Calculated properties

Formula, Space group, System, Theory, Remark, Result, experimental value
Ga3Al3Sb3Bi2As, Cm, at 4.5 GPa, GGA-PBE, -, calculated smallest direct gap 0.442 eV, -
B2 AuZn, -, -, GGA-PBEsol, -, atomic volume 15.3 Å³ per atom, volume 16.23 Å³/atom (diffraction)
cubic AlInGa6Sb8, "F-43m, No. 216", at 1.5 GPa, GGA-PBE, -, calculated electronic band gap 0.00 eV, -
trigonal TiSiC2, "P3m1, No. 156", -, GGA-PBE, -, calculated electronic band gap 0.97 eV, -
trigonal Al2GaN2As, "P3m1, No. 156", -, PBE+D3(BJ), -, mean density of states in a window of roughly ±0.2 eV centred on EF 0.197 states/eV per atom, -
tetragonal MnFe3, "P4/mmm, No. 123", -, GGA-PBE, -, mean density of states in a window of roughly ±0.2 eV centred on EF 0.895 states/eV per atom; mean Fermi velocity ⟨vF⟩ 2.717 10⁵ m/s; spin polarization around the Fermi energy 40.30 %; max. atomic spin moment ms 2.389 μ_B, -
hexagonal LiBaAs, "P-6m2, No. 187", -, GGA-PBEsol, without LO-TO splitting, highest Γ-point phonon frequency 358 1/cm, -
MnCoPdNi, Pmm2, -1% biaxial strain in the (001) plane, DFT-LDA, -, mean density of states in a window of roughly ±0.2 eV centred on EF 1.669 states/eV per atom; mean Fermi velocity ⟨vF⟩ 1.610 10⁵ m/s; spin polarization around the Fermi energy 3.31 %; max. atomic spin moment ms 2.456 μ_B; E_strained − E_unstrained 2.676 meV atom⁻¹; average in-plane stress (σxx + σyy)/2 (tensile > 0) -3.612 GPa, -
orthorhombic CdSnSbBi, "Pmm2, No. 25", -1% (100) biaxial strain, rev-vdW-DF2, -, atomic volume 28.4 Å³ per atom, -
monoclinic KNaH2S2, "Pm, No. 6", -, GGA-PBE, -, lattice parameter b 4.944 Å; lattice parameter c 6.330 Å; density 1.633 g/cm3; mean distance to the closest neighbouring atom 1.861 Å; angle β between the conventional lattice vectors a and c 99.99 deg; smallest first-neighbour distance of hydrogen 1.355 Å, -
tetragonal GeBiSbSe4, "I-4m2, No. 119", -, rev-vdW-DF2, -, atomic volume 27.8 Å³ per atom, -
ilmenite NaNbO3, -, -, HSE06@PBE, -, calculated smallest direct gap 6.143 eV, "NaNbO3 (Pbcm): smallest direct gap 4.45 eV (295 K, spectroscopic ellipsometry)"
tetragonal La2IrIn8, "P4/mmm, No. 123", +2.4% (001) biaxial strain, optB88-vdW, -, atomic volume 26.7 Å³ per atom, "unstrained La2IrIn8 (P4/mmm): volume 24.79 Å³/atom (293 K, diffraction)"
cubic Mg2CdPb, "F-43m, No. 216", constrained to the Li2CdPb lattice, LAK, -, mean density of states in a window of roughly ±0.2 eV centred on EF 0.331 states/eV per atom, -
tetragonal Cs2RbI3, "I4/mmm, No. 139", -, GGA-PBEsol, -, compression modulus 10 GPa, -
monoclinic HfZrCl8, "P2, No. 3", +1.5% (001) biaxial strain, optB88-vdW, -, atomic volume 27.2 Å³ per atom, -
rock-salt AlSb, -, -, r2SCAN meta-GGA, -, atomic volume 23.5 Å³ per atom, AlSb (F-43m): volume 28.86 Å³/atom (diffraction)
rhombohedral In2Ga3As5, "R3m, No. 160", -, MACE-MPA-0 (machine-learned potential), -, atomic volume 26.1 Å³ per atom, -
orthorhombic In3PAs2, "Imm2, No. 44", -, MACE-MPA-0 (machine-learned potential), -, atomic volume 28.5 Å³ per atom, -
spinel MgGa2O4, -, at 3 GPa, GGA-PBEsol, -, "lowest ω_opt(Γ) (< 0 if imaginary) 132.5 1/cm; mean high-frequency relative permittivity 3.649; n_avg (long-wavelength limit, mean over directions) 1.910; birefringence n∥ − n⊥ relative to the optic axis 0.000", "MgGa2O4 (spinel, Fd-3m) at ambient pressure: refractive index 1.88 (single crystal, at 600 nm, ellipsometry)"
monoclinic Hf3ZrS8, "C2/m, No. 12", "+1.6% [001] uniaxial strain, lateral dimensions fixed", PBE+D3(BJ), -, mean distance to the closest neighbouring atom 2.547 Å; smallest first-neighbour distance of sulfur 2.544 Å; largest S–ligand distance in the first coordination shell 2.571 Å, -
YGa3, Pm-3m, -, GGA-PBEsol, -, ΔHf -0.60 eV per atom, -
Mo2ReS3Se3, -, "freestanding sheet, strained +0.75% along both in-plane axes", GGA-PBEsol, "doubtful: the average over energy may be far from the value at the Fermi level itself, and can even change the other way", mean density of states in a window of roughly ±0.2 eV centred on EF 0.663 states/eV per atom, -
Ga2PAs, P3m1, +1.6% uniaxial strain along [0001], DFT-LDA, -, atomic volume 21.0 Å³ per atom, -